At the TPSS level, RhAl3 (Pmmn, #59) shows a volume of 14.4 Å³ per atom.

At the PBEsol level, Al3GaSi2O10 (Pnn2) shows a lowest optical phonon at the zone centre (negative if imaginary) of 105.2 cm⁻¹, a mean electronic relative permittivity of 2.942 and a long-wavelength refractive index (mean over directions) of 1.715.

According to PET-OMat-S (machine-learned potential), TaIrSi (F-43m, #216) has a lowest optical phonon at the zone centre (negative if imaginary) of 193.6 cm⁻¹.

According to r2SCAN, Ta3NbPt (Cm) has a mean distance from Nb to its 14 nearest neighbours of 3.012 Å and a mean distance from Ta to its 14 nearest neighbours of 3.005 Å.

According to PET-MAD-S 1.6 (machine-learned potential), LaScCuSi2 (I-4m2, #119) has a volume of 19.9 Å³ per atom.

According to r²SCAN-L, LuGa3Al2 (P-3m1) has a formation energy of -0.23 eV per atom.

According to r²SCAN+rVV10, SnH4 (C2/c, #15) (at 8 GPa) (remark: without LO-TO splitting) has a highest zone-center phonon frequency of 1994 cm⁻¹.

According to LDA, NiAu3 (P4/mmm, #123) has a resistivity times mean free path, ρλ (in the basal plane) of 10.10 10⁻¹⁶ Ω m² and a resistivity times mean free path, ρλ (along c) of 9.935 10⁻¹⁶ Ω m².

According to r2SCAN, Hf2PdSi2 (Immm, #71) (at 4.5 GPa) has a lattice constant a of 3.762 Å, a lattice constant b of 5.326 Å, a lattice constant c of 8.021 Å, a density of 10.74 g/cm³, a mean distance to the nearest neighbour of 2.513 Å and a shortest distance from Si to its first shell of neighbours of 2.327 Å.

At the rVV10 level, VSnS2Se2 (P-3m1) shows a lattice constant a of 3.619 Å, a lattice constant c of 11.88 Å, a density of 4.828 g/cm³, a mean distance to the nearest neighbour of 2.578 Å, a shortest distance from S to its first shell of neighbours of 2.591 Å and a longest distance from S to its first shell of neighbours of 2.591 Å.

At the MACE-MPA-0 (machine-learned potential) level, ZrAgZn2 (F-43m) shows a lowest optical phonon at the zone centre (negative if imaginary) of 125.7 cm⁻¹.

At the r2SCAN level, Pd2Si3 (P6_3/mmc, #194) shows a density of 6.266 g/cm³, a mean distance to the nearest neighbour of 2.462 Å, a lattice constant a of 3.858 Å, a lattice constant c of 12.22 Å and a mean distance from the Pd site to its 8 nearest neighbours of 2.528 Å.

At the r2SCAN level, SrRhSn (P4/nmm, #129) (uniaxial ε_[110] = +3%, ε⊥ = 0) (remark: without LO-TO splitting) shows a highest zone-center phonon frequency of 181 cm⁻¹.

According to SOGGA, LiSrP (R-3m, #166) has a formation energy of -0.83 eV per atom.

At the PBEsol level, TiPd (P21/m) shows a mean distance from the Pd site to its 12 nearest neighbours of 2.773 Å.

According to r²SCAN+SOC, B1 PbS (uniaxially strained by +1% along [110]) has an energy relative to the unstrained cell of 0.517 meV/atom and a uniaxial stress, positive in tension of 0.649 GPa.

According to r2SCAN, MgV2O6 (C2/m, #12) (remark: doubtful: a label or description may not fit the structure that was computed) has a static dielectric constant of 11.2.

At the RPA@r²SCAN level, Pd2Ga2Al (P-3m1, #164) shows a formation energy of -0.66 eV per atom.

According to HSE06, InYO2 (P6_3/mmc, #194) has a calculated band gap of 0.00 eV.

At the HSE06 level, ordered ZnTe0.5Se0.5 (Cm, #8) (biaxially strained by +0.8% in the (001) plane) shows a calculated band gap of 2.06 eV. When unstrained ZnTe0.5Se0.5 (alloy, F-43m) is measured, the band gap is 2.3 eV.

At the LAK level, Al3NPAs (Imm2, #44) (uniaxially strained by -0.5% along [010]) shows an energy relative to the unstrained cell of 0.238 meV/atom and a uniaxial stress, positive in tension of -0.841 GPa.

According to r2SCAN, SrMg2ZnGa (I4mm, #107) has a density of states within about 0.2 eV of the Fermi level of 0.616 states/eV per atom, a Drude plasma energy (mean over directions) of 5.395 eV, a Drude plasma energy (in the basal plane) of 4.841 eV, a Drude plasma energy (along c) of 6.359 eV, a resistivity times mean free path, ρλ (mean over directions) of 12.10 10⁻¹⁶ Ω m² and a resistivity times mean free path, ρλ (in the basal plane) of 12.93 10⁻¹⁶ Ω m².

At the PBEsol level, BeZnSi2Sb4 (I-4, #82) shows an elastic constant C13 of 42.01 GPa, an elastic constant C33 of 94.59 GPa, an elastic constant C44 of 45.67 GPa, a Poisson's ratio (Hill average) of 0.246, a longitudinal speed of sound in a polycrystal of 4.641 km/s and a transverse speed of sound in a polycrystal of 2.695 km/s.

According to HSE06, CrB-type VB (Cmcm) (+2.4% biaxial strain in the (100) plane, other dimensions held) has a lowest optical phonon at the zone centre (negative if imaginary) of 246.6 cm⁻¹.

According to PBEsol, ordered ScAl0.5In0.5 (Fm-3m, #225) (keeping the Sc2ZnIn lattice) has a lowest optical phonon at the zone centre (negative if imaginary) of 179.1 cm⁻¹.

According to PBEsol, KTaN2 (I-42d, #122) has a lowest optical phonon at the zone centre (negative if imaginary) of 78.87 cm⁻¹, a mean electronic relative permittivity of 5.604, a long-wavelength refractive index (mean over directions) of 2.367 and a birefringence (extraordinary less ordinary index) of 0.070.

At the SevenNet-0 (machine-learned potential) level, Ti2CB (P-3m1, #164) shows a lowest optical phonon at the zone centre (negative if imaginary) of 121.8 cm⁻¹.

According to GAM, Fr2AgBiBr3Cl3 (Fmm2, #42) has a mean electron effective mass of 0.35 electron masses.

According to SevenNet-l3i5 (machine-learned potential), Ti2V2NiZn (I-4m2, #119) (remark: doubtful: it relaxed to a cell whose proportions differ from the given one's by over 8%) has a highest zone-centre vibration of the computed cell of 252.0 cm⁻¹ and an energy of mixing from Ti4NiZn and V4NiZn in the P4/mmm structure of 8.511 meV/atom.

At the PBEsol level, ordered Mg0.8Zn0.2S0.4Se0.6 (Imm2, #44) (biaxially strained by +1.5% in the (001) plane) shows an energy relative to the unstrained cell of 1.573 meV/atom and a mean in-plane stress, positive in tension of 0.690 GPa.

At the r2SCAN level, SiS2 (Pna2_1, #33) (biaxially strained by +1.5% in the (001) plane, cell otherwise fixed) (remark: without LO-TO splitting) shows a highest zone-center phonon frequency of 568 cm⁻¹. Experimentally, unstrained SiS2 (bulk chain structure of edge-sharing tetrahedra, Ibam) has a highest zone-centre phonon of 630 cm⁻¹ (Raman).

According to PBEsol, W4Ru (I4/m, #87) has a formation energy of 0.13 eV per atom.